First-principles data

We ran DFT-PBEsol on Ti substituting for Ni in LaNiO3 [R-3c] (1 in 8) and found that its mean density of states in a window of roughly ±0.4 eV centred on EF is 0.307 states/eV per atom, its spin polarisation near the Fermi level is -2.08 %, its total spin moment per cell is 2.303 μB and its largest on-site spin moment is 0.430 μB.
When Ca2AgSi3 (Fmmm) is measured, a = 8.315, b = 8.646, c = 14.391 Å (diffraction, on the paper's own axes). When the calcium silver silicide Ca2AgSi3 [Fmmm] is calculated with DFT-r2SCAN, the unit-cell parameter a is 8.295 angstrom, the unit cell dimension b is 8.657 angstrom and the c is 14.35 angstrom.
We ran PBEsol+DMFT on Ti3C2N [C2/m] and found that its maximum dynamically screened moment of a d shell in the paramagnetic state is 0.070 μB and its maximum short-time (τ = 0) d-shell moment is 1.479 μB.
When a neutral vacancy on the yttrium sublattice in Mg-Y-Pd compound Mg2YPd3 [P4/mmm] (24-atom cell, from the pure elements) is calculated with DFT (LDA) (remark: doubtful: it includes the strain energy of another functional's geometry), the formation energy E_f is 3.54 eV.
When the (001) face of bismuth gallium selenide BiGaSe3 [P21/m] (20.0 Å film) is calculated with DFT-r2SCAN, the computed min. direct gap is 0.866 eV.
When Hf2ZrSnS8 [Pm] is calculated with HSE03, the computed band gap is 1.16 eV.
We ran DFT-PBEsol on the (100) surface of GdPtSi [I41md] (8.2 Å film) and found that its average nearest-neighbour interatomic distance is 2.545 angstrom, its separation of the film's two opposite outermost atomic planes is 6.376 angstrom and its minimum nearest-neighbour distance is 2.306 angstrom.
When neutral gold on the nickel site in Ni-Au-Ga compound Ni2AuGa [P4/mmm] (32-atom cell) is calculated with r2SCAN+rVV10, the mean density of states in a window of roughly ±0.4 eV centred on EF is 0.384 states/eV per atom.
When a neutral native tin interstitial in Ca-Ir-In-Sn compound Ca2Ir2InSn3 [Cm] (32-atom cell, from the pure elements) is calculated with DFT-r2SCAN, the formation energy E_f is 2.87 eV.
When a neutral Ge-on-Ni antisite (5-fold site) in La2Ni3IrGe4 [P4mm] (30-atom cell, from the pure elements) is calculated with PET-OMat-S (machine-learned potential), the formation energy E_f is 0.55 eV.
When a neutral C interstitial in Ag2GaAl6 [C2/m] (27-atom cell) is calculated with DFT (LDA), the mean density of states in a window of roughly ±0.4 eV centred on EF is 0.358 states/eV per atom.
When Ba4Al4P4ON [Cmmm] is calculated with SevenNet-0 (machine-learned potential), the volume per atom is 25.1 A^3/atom.
When a NiAs-type magnesium selenide(11-20) slab [P63/mmc] (11.5 Å film) is calculated with DFT-HSE06, the average nearest-neighbour interatomic distance is 2.633 angstrom, the separation of the film's two opposite outermost atomic planes is 10.09 angstrom and the minimum nearest-neighbour distance is 2.583 angstrom.
We ran GAM on the (010) surface of Mn2TiS4 [Cm] (8.0 Å film) and found that its mean density of states in a window of roughly ±0.2 eV centred on EF is 0.532 states/eV per atom, its spin polarisation near the Fermi level is -3.08 % and its largest on-site spin moment is 3.821 μB.
We ran SOGGA on the sodium iron bismuth oxide NaFe2BiO6 [R3] (remark: doubtful: the moment doesn't fit the electron count, so bands are partly filled on this k-mesh) and found that its largest on-site spin moment is 3.070 μB.
We ran DFT (LDA) on the (110) surface of RbK2P [Fm-3m] (16.8 Å film) and found that its IP is 2.68 eV.
We ran r2SCAN+D4 on a 2D slab of TeS2 (tellurium disulfide) [C2] (1 layer) and found that its IP is 5.87 eV.
We ran DFT-PBEsol on Ba2CN2I2 [C2/m] and found that its polycrystalline shear wave velocity is 1.389 km s⁻¹ and its Debye temperature ΘD from the average sound velocity is 152.2 K.
When the (001) face of lanthanum platinum arsenide La2PtAs [Cmcm] (8.7 Å film) is calculated with DFT-PBEsol, the surface energy σ is 1.16 J m⁻².
When SnSi3C [Imm2] is calculated with PET-MAD-S 1.6 (machine-learned potential), the formation energy from the elements is 0.36 eV/atom.
We ran DFT-r2SCAN on Al substituting for Fe in fcc Fe [Fm-3m] (1 in 27) and found that its mean density of states in a window of roughly ±0.4 eV centred on EF is 0.814 states/eV per atom, its spin polarisation near the Fermi level is -68.39 %, its total spin moment per cell is 72.59 μB and its largest on-site spin moment is 2.923 μB.
We ran HISS on copper-site silver in copper indium chromium sulfide CuInCrS4 [Imma] (1 in 4) and found that its mean density of states in a window of roughly ±0.4 eV centred on EF is 0.165 states/eV per atom, its spin polarisation near the Fermi level is 45.18 %, its total spin moment per cell is 8 μB and its largest on-site spin moment is 2.981 μB.
We ran r2SCAN+SOC on a neutral vacancy on the bismuth sublattice in barium bismuth phosphide Ba5Bi2P [P-1] (32-atom cell) and found that its mean density of states in a window of roughly ±0.4 eV centred on EF is 0.635 states/eV per atom.
We ran r2SCAN+rVV10 on boron-site aluminum (3-fold site) in yttrium nickel boride YNiB4 [I4/mmm] (1 in 16) and found that its mean density of states in a window of roughly ±0.4 eV centred on EF is 0.254 states/eV per atom.
When boron-site aluminum (site 2 of 2) in InGa2B2As5 [R3m] (1 in 8) is calculated with r2SCAN+D4, the computed occupied-unoccupied gap is 0.000 eV.
We ran DFT-HSE06 on the Sr-Ni-Ga compound SrNi2Ga2 [I4/mmm] and found that its mean density of states in a window of roughly ±0.2 eV centred on EF is 0.556 states/eV per atom.
We ran r2SCAN+SOC on Ba2Sr2Bi2S [I4/mmm] and found that its electron effective mass is 0.22 m0.
When a neutral interstitial oxygen atom in Mg-Rh-Ni compound Mg4RhNi [I422] (24-atom cell, from the pure elements) is calculated with DFT-r2SCAN, the formation energy E_f is -3.81 eV.
We ran evGW0@r2SCAN on Zn2GaNO2 [Cmc21] and found that its computed max. energy gap near EF is 2.306 eV and its computed occupied-unoccupied gap is 2.306 eV.
When the (110) face of LiAlTe2 (lithium aluminum telluride) [I-42d] (11.2 Å film) is calculated with DFT (LDA), the IP is 5.88 eV.
When a Cu2Ge3O8(100) slab [C2/m] (4.8 Å film) is calculated with DFT-HSE06 (remark: not the ground state), the largest on-site spin moment is 0.744 μB.
We ran DFT-r2SCAN on the chromium tantalum niobium fluoride Cr2TaNbF12 [I4/mmm] and found that its mass density is 3.917 g/cm³, its average nearest-neighbour interatomic distance is 1.970 angstrom, its unit-cell parameter a is 5.680 angstrom, its c is 15.92 angstrom, its mean bond length at the Ta site for 6-fold coordination is 1.964 angstrom and its mean bond length at the Nb site for 6-fold coordination is 2.051 angstrom.